2H-TaS2, +3% uniaxial deformation along [1-100]
functional: rev-vdW-DF2
volume: 19.5 Å^3/atom
experiment: unstrained TaS2 (P63/mmc): volume = 19.18 Å³/atom (diffraction)